First-principles data

monoclinic TiSi (titanium monosilicide) (space group #15)
functional: r2SCAN meta-GGA
mean density of states in a window of roughly ±0.4 eV centred on EF: 0.434 states/eV per atom
Voigt–Reuss–Hill shear modulus: 99.30 GPa
Hill-averaged Young's modulus: 245.3 GPa
Poisson's ratio (Voigt–Reuss–Hill average): 0.235
longitudinal wave speed cL in a polycrystal: 8.188 km s⁻¹
aggregate shear-wave velocity VS: 4.820 km s⁻¹
measured: TiSi (Pnma): Young's modulus 264 GPa (polycrystal, nanoindentation at 50 mN)

tetragonal Sn4GeTe5 (space group #79), (100) face, 14.7 Å film
functional: HSE06 hybrid DFT
electron affinity χ: 3.64 eV

Ti6In2O (space group P-3m1)
functional: HSE06 hybrid DFT
mean density of states in a window of roughly ±0.2 eV centred on EF: 0.597 states/eV per atom

trigonal Ta2MoCo9 (space group #164), (0001) face, 12.4 Å film
functional: r2SCAN+rVV10
workfunction: 5.16 eV

orthorhombic CsGaP (space group #71), (100) face, 7.7 Å film
functional: DFT-LDA
electron affinity χ: 2.97 eV

triclinic Ga2PAs (space group #1), tin replacing gallium (Sn_{Ga}) (site 3 of 4), under +2% of biaxial strain in the (010) plane ({110} on the underlying cubic axes), 1 in 16
functional: PBEsol+D3
remark: doubtful: it includes the strain energy of another functional's geometry
ΔE_sub: 1.26 eV

orthorhombic Ag7AuAl6 (space group #38)
functional: SevenNet-0 (machine-learned potential)
remark: doubtful: the cell and its end members may not have kept one structure
alloy formation enthalpy from the I4/mmm parent compounds Au4Al3 and Ag4Al3: -3.485 meV atom⁻¹

SrHF (space group P4/nmm), Cl substituting for F, 1 in 8
functional: B3LYP
theoretical largest energy gap near the Fermi level: 4.472 eV
theoretical HOMO-LUMO energy gap ΔEHL: 4.472 eV

Zr2TiVN4 (space group R3m), (11-20) surface, 7.7 Å film
functional: DFT (PBEsol)
theoretical band gap: 0.00 eV

monoclinic SrPdIn4 (space group #11), nickel replacing palladium (Ni_{Pd}), 1 in 4
functional: HSE12
mean density of states in a window of roughly ±0.4 eV centred on EF: 0.318 states/eV per atom

trigonal Ir2Rh7 (space group #162), platinum replacing iridium (Pt_{Ir}), 1 in 6
functional: HSE06 hybrid DFT
remark: doubtful: it includes the strain energy of another functional's geometry
ΔE_sub: 0.10 eV

Y6FeIn2 (space group P-62m)
functional: r2SCAN meta-GGA
mean density of states in a window of roughly ±0.4 eV centred on EF: 0.814 states/eV per atom
spin polarisation of the electronic states near the Fermi level: 26.09 %
largest local magnetic moment (spin contribution): 2.282 μ_B

SrB2PtO6 (space group R-3), Ga substituting for B, 1 in 8
functional: HSE06 hybrid DFT
cell parameter a: 4.887 Å
unit-cell parameter c: 16.93 Å
⟨d⟩ from the doped site to its 3 NNs: 1.823 Å
relative change in volume per atom: 1.913 %

monoclinic ZrTi4Ir (space group #12), (100) face, 8.1 Å film
functional: rev-vdW-DF2
mean density of states in a window of roughly ±0.2 eV centred on EF: 1.394 states/eV per atom

tetragonal CuHf2Bi3 (space group #115), arsenic replacing bismuth (As_{Bi}) (8-fold site), 1 in 12
functional: HSE06 hybrid DFT
mean density of states in a window of roughly ±0.4 eV centred on EF: 0.397 states/eV per atom

Ti2In2P (space group R-3m)
functional: r2SCAN meta-GGA
mass density: 5.894 g cm⁻³
mean nearest-neighbour distance: 2.572 Å
average nearest-neighbor distance around P (CN = 6): 2.388 Å

A15 Nb3Al (space group Pm-3n), Cr substituting for Al, 1 in 16
functional: r2SCAN+rVV10
mean density of states in a window of roughly ±0.4 eV centred on EF: 1.144 states/eV per atom

Ga2AsSb (space group Pmn21), Al substituting for Ga (next to 1 As and 3 Sb), 1 in 16
functional: r2SCAN+D4
theoretical largest energy gap near the Fermi level: 0.481 eV
theoretical HOMO-LUMO energy gap ΔEHL: 0.481 eV
measured: undoped GaAs0.5Sb0.5 (alloy, F-43m): band gap 0.81 eV

monoclinic Ga4B3As7 (space group #8), neutral arsenic vacancy (V_{As}) (site 6 of 7), 42-atom cell, from the pure elements
functional: DFT (PBEsol)
remark: doubtful
formation enthalpy: 1.78 eV

baddeleyite-type TaNO, zinc replacing tantalum (Zn_{Ta}), 1 in 8
functional: HSE06 hybrid DFT
cell parameter a: 5.068 Å
b lattice parameter: 4.968 Å
unit-cell parameter c: 5.299 Å
⟨d⟩ from the doped site to its 7 NNs: 2.163 Å
relative change in volume per atom: 3.069 %

trigonal MoRhCo2 (space group #156)
functional: SevenNet-l3i5 (machine-learned potential)
Voigt–Reuss–Hill shear modulus: 64.18 GPa
Hill-averaged Young's modulus: 177.5 GPa
elastic stiffness c11: 392.1 GPa
elastic stiffness c12: 267.7 GPa
elastic stiffness c13: 143.7 GPa
elastic stiffness c33: 395.3 GPa

monoclinic AuSnAs (space group #5), (100) face, 10.0 Å film
functional: optB88-vdW
workfunction: 5.04 eV

Co3Ni5 (space group Pmm2), neutral Co vacancy (site 1 of 3), 32-atom cell, Co-rich
functional: r2SCAN meta-GGA
formation enthalpy: 1.72 eV

Au5Zn2Al2 (space group C2/m), (110) surface, 8.2 Å film
functional: TM
workfunction: 4.60 eV